Simulation summary

With HISS, we obtain for MgHfZrIn (Pmmm) (2 + 2 superlattice) a volume of 21.6 Å³ per atom. With rigid-ion Morse (force field), we obtain for ZrSnSi2O8 (P2/c) (2 + 2 superlattice) a volume of 10.0 Å³ per atom. With LDA, we obtain for SnPbBiSbO4Cl2 (Amm2) (1 + 1 superlattice) a volume of 17.8 Å³ per atom. Calculations on BaSrFeRuO6 (R-3m) (2 + 2 superlattice) with PBEsol+U yield a volume of 12.3 Å³ per atom. With PET-OMat-S (machine-learned potential), we obtain for Sn3Pb3Se2Te4 (Pm) a volume of 32.9 Å³ per atom. With HSE06, we obtain for CaCdSi2O6 (P4/mmm) (2 + 2 superlattice) a volume of 9.1 Å³ per atom. Calculations on BaAgBi (P63/mmc) with PBEsol yield a volume of 31.9 Å³ per atom. In the lab, BaAgBi (P63/mmc) shows a volume of 32.39 Å³/atom (diffraction). With r²SCAN, we obtain for Mo2FeCoIr4 (Pmmm) (1 + 1 superlattice) a volume of 13.5 Å³ per atom.